## alpha-GeSe (space group Pnma)
LDA results
ΔEf: -0.23 eV atom⁻¹
experimental value: formation enthalpy -50.3 kJ/mol (298.15 K, fluorine combustion calorimetry)

## GeSiW, (001)-oriented slab, ~12 Å thick ({101} of the parent tetragonal lattice), outermost Ge replaced by Ti
PBEsol results
N(E) within ~0.2 eV of EF: 0.724 states/eV per atom

## trigonal S2Se2VW (space group P3m1)
r2SCAN+D3(BJ) results
ΔEf: -0.88 eV atom⁻¹

## guanajuatite (Bi2Se3), two-dimensional structure, 1L
r2SCAN+D3(BJ) results
VBM depth below vacuum: 5.80 eV

## 3C-SiC (space group F-43m), (110) surface, 9.3 Å film, hydrogen-capped
HSE06 results
VBM depth below vacuum: 5.73 eV

## rhombohedral CoPd (space group R-3m), (11-20) facet, 5.4 Å thick film
LDA results
work function: 4.77 eV

## orthorhombic Al2NiPt (space group Pmn21), (100) facet, 8.3 Å thick film
LDA (VWN) results
remark: doubtful: it includes the strain energy of another functional's geometry
surface energy per unit area: 2.01 J/m2

## tetragonal NZr2 (space group P42/mnm), (001) facet, 6.6 Å thick film
r²SCAN results
N(E) within ~0.2 eV of EF: 0.791 states/eV per atom

## fcc Cu, (110) facet, 10.1 Å thick film
PBEsol results
mean distance to the closest neighbouring atom: 2.473 Å
slab thickness d between the centres of the outermost atoms: 8.690 Å
minimum nearest-neighbour distance: 2.461 Å

## tetragonal Fe2SSe (space group P4mm), two-dimensional structure, 1L
PBE+D3(BJ) results
remark: doubtful
N(E) within ~0.2 eV of EF: 0.603 states/eV per atom

## La, (0001) film, about 9 Å thick, with Y for the outermost La
PBE+SOC results
N(E) within ~0.2 eV of EF: 2.491 states/eV per atom

## cubic CsF3Mn (space group Pm-3m), Cu dopant on a Mn site, 1 out of 6
AM05 results
net magnetic moment of the simulation cell (spin only): 4 Bohr magnetons
largest on-site spin moment: 4.559 Bohr magnetons

## orthorhombic HfSiTa (space group Pnma), (010) facet, 5.4 Å thick film
optB88-vdW results
work function: 4.08 eV

## rhombohedral Bi (space group R-3m)
PET-OMat-S (machine-learned potential) results
atomic volume: 36.7 Å³/atom
experimental value: volume 34.99 Å³/atom (4 K, diffraction)

## rhombohedral In2NbO6V (space group R-3)
LDA results
remark: doubtful: it includes the strain energy of another functional's geometry
energy of mixing ΔE_mix (reference states: InVO3 and InNbO3, both in space group R3c): 50.79 meV/atom

## cubic diamond (C), neutral single vacancy, 32-atom supercell, referenced to the pure elements
PBEsol results
remark: doubtful: it includes the strain energy of another functional's geometry
defect formation energy: 6.61 eV
experimental value: C (graphite, P63/mmc): vacancy formation energy 7 eV

## HfO2 (space group Pbca), (001) surface, 15.2 Å film
PBEsol results
VBM depth below vacuum: 7.28 eV

## monoclinic BiSbSeTe2 (space group C2/m), two-dimensional structure, 2 ML
LDA results
VBM depth below vacuum: 5.17 eV

## Mo2S3Se (space group P21/m), sheet, 1 layer
HSE06 results
remark: doubtful
VBM depth below vacuum: 5.93 eV

## cubic AsLi3 (space group Pm-3m)
PBE results
N(E) within ~0.2 eV of EF: 0.458 states/eV per atom

## trigonal Se4SnTi (space group P-3m1), Nb dopant on a Ti site, biaxial ε∥ = +1% on (0001), doping level 1/4
r²SCAN results
N(E) within ~0.4 eV of EF: 0.249 states/eV per atom

## trigonal CGeSi2 (space group P3m1), (11-20) facet, 6.8 Å thick film
PBE results
electron affinity: 4.23 eV

## rhombohedral AsGaInSb (space group R3m), (11-20) facet, 8.5 Å thick film
r²SCAN results
VBM depth below vacuum: 4.96 eV

## rhombohedral PbSeSnTe (space group R3m)
PET-MAD-S 1.6 (machine-learned potential) results
atomic volume: 31.3 Å³/atom

## trigonal SSeSnZn (space group P3m1)
PBE+D3(BJ) results
atomic volume: 26.9 Å³/atom

## Ti3HfCN3 (space group R3m)
PBE results
N(E) within ~0.2 eV of EF: 0.361 states/eV per atom

## orthorhombic C5HfMo2Nb2 (space group Imm2)
LAK results
remark: doubtful: it includes the strain energy of another functional's geometry
ΔEf: -0.40 eV atom⁻¹

## orthorhombic B4ScTa (space group Pmmm), P dopant on a B site (site 1 of 2), 6.25% P doping
PBEsol results
lattice constant a: 3.117 Å
unit cell dimension b: 3.387 Å
c: 5.415 Å
average nearest-neighbor distance at the 3-coordinate dopant site: 1.928 Å
change in cell volume per atom: 3.041 %

## hexagonal BaPtSb (space group P-6m2), (11-20) facet, 11.3 Å thick film
PBEsol results
surface energy per unit area: 0.81 J/m2

## cubic CN3Zr4 (space group Pm-3m)
PBEsol results
lattice constant a: 4.580 Å

## orthorhombic NbO5Ta (space group Pmn21), (100) facet, 3.9 Å thick film
PBEsol results
electron affinity: 3.96 eV

## cubic Au3Nb (space group Fm-3m)
MACE-MPA-0 (machine-learned potential) results
ΔEf: 0.00 eV atom⁻¹